Computed values

| formula | space group | case | method | remark | result | measured |
|---|---|---|---|---|---|---|
| TlInTi2O7 | C2 | - | LDA | - | orientationally averaged electronic relative permittivity εr,∞ 5.048; orientationally averaged refractive index in the long-wavelength limit 2.247 | - |
| Na2RaSnSe4 | #121 | - | r²SCAN+D3(BJ) | - | orientationally averaged electronic relative permittivity εr,∞ 4.791; orientationally averaged refractive index in the long-wavelength limit 2.189; birefringence Δn (ne − no) 0.018 | - |
| Li2GeSiS4 | Fmm2 | - | LDA | - | orientationally averaged electronic relative permittivity εr,∞ 6.806; orientationally averaged refractive index in the long-wavelength limit 2.609; lowest zone-centre optic mode frequency (negative when imaginary) 43.94 cm⁻¹ | - |
| NaH2I | #59 | - | AM05 | - | orientationally averaged electronic relative permittivity εr,∞ 2.455; orientationally averaged refractive index in the long-wavelength limit 1.567 | - |
| RbCN | #59 | lattice fixed to that of KCN | LDA | - | orientationally averaged electronic relative permittivity εr,∞ 2.419; orientationally averaged refractive index in the long-wavelength limit 1.555 | - |
| Cs3K2LiSb2 | #166 | - | PBEsol | doubtful | orientationally averaged electronic relative permittivity εr,∞ 7.017; orientationally averaged refractive index in the long-wavelength limit 2.649 | - |
| Ba3Sc2Cu2O5S2 | I4/mmm | - | GAM | - | orientationally averaged electronic relative permittivity εr,∞ 5.449; orientationally averaged refractive index in the long-wavelength limit 2.334; birefringence Δn (ne − no) -0.081 | - |
| Cd2AlPN4 | #31 | - | PBEsol | doubtful | orientationally averaged electronic relative permittivity εr,∞ 5.914; orientationally averaged refractive index in the long-wavelength limit 2.432 | - |
| CdSiP2 | I-42d | +3.6% uniaxial strain along [110], other dimensions held | r²SCAN+D4 | - | orientationally averaged electronic relative permittivity εr,∞ 9.739; orientationally averaged refractive index in the long-wavelength limit 3.121 | unstrained CdSiP2 (I-42d): refractive index = 3.11 (at 1064 nm, along c, quoted index for the pump beam) |
| NaLa2TaSO5 | #7 | - | r²SCAN | - | orientationally averaged electronic relative permittivity εr,∞ 4.322; orientationally averaged refractive index in the long-wavelength limit 2.079 | - |
| Ac2NOBr | #156 | - | PBEsol | - | orientationally averaged electronic relative permittivity εr,∞ 5.269; orientationally averaged refractive index in the long-wavelength limit 2.295 | - |
| ordered Mg0.5Cd0.5Se | #115 | +1.5% isotropic strain within the (100) plane | r²SCAN+D4 | - | orientationally averaged electronic relative permittivity εr,∞ 5.218; orientationally averaged refractive index in the long-wavelength limit 2.284 | - |
| RbNa2TaSe4 | #121 | 8 GPa | r²SCAN | - | orientationally averaged electronic relative permittivity εr,∞ 4.971; orientationally averaged refractive index in the long-wavelength limit 2.230; birefringence Δn (ne − no) -0.048 | - |
| SrAg2S2 | #164 | - | r²SCAN | doubtful | orientationally averaged electronic relative permittivity εr,∞ 6.240; orientationally averaged refractive index in the long-wavelength limit 2.498 | - |
| NaAg2ScCl6 | #148 | uniaxial [1-100] strain of +2% | r²SCAN+D3(BJ) | - | orientationally averaged electronic relative permittivity εr,∞ 3.429; orientationally averaged refractive index in the long-wavelength limit 1.852 | - |
| Ba3HfSn2O9 | P-3m1 | - | PBEsol | - | orientationally averaged electronic relative permittivity εr,∞ 4.617; orientationally averaged refractive index in the long-wavelength limit 2.149; birefringence Δn (ne − no) -0.002 | - |